DFT results

HSE run on Y2C6O12 (#12) finished: volume per atom = 18 Å3/atom
r2SCAN+rVV10 run on LiWO3(OH)·H2O (#4) finished: volume per atom = 9 Å3/atom
r2SCAN+rVV10 run on RhBi2 (C2/m) finished: volume per atom = 27 Å3/atom; vs expt.: RhBi2 (P21/c): volume 24.14 Å³/atom (diffraction)
r²SCAN run on TaTiCAs (#164) finished: volume per atom = 14 Å3/atom
r²SCAN run on AuPd2Lu (#123) finished: volume per atom = 17 Å3/atom
r2SCAN+rVV10 run on SnO2 (#12), spin polarisation off finished: volume per atom = 14 Å3/atom; vs expt.: SnO2 (P42/mnm): volume 11.92 Å³/atom (diffraction)
r²SCAN run on Sc3N2S (P63/mmc) finished: volume per atom = 13 Å3/atom
r²SCAN run on RuBa2H4 (#139), spin polarisation off finished: volume per atom = 19 Å3/atom
r²SCAN run on AlBaLi6 (#166) finished: volume per atom = 26 Å3/atom
rev-vdW-DF2 run on LiBeN (P4/nmm) finished: volume per atom = 7 Å3/atom; vs expt.: LiBeN (P21/c): volume 8.58 Å³/atom (diffraction)
vdW-DF3-opt2 run on Zr2PdS4 (#8) finished: volume per atom = 21 Å3/atom
r²SCAN run on La2CaSi2Te2 (#166) finished: volume per atom = 28 Å3/atom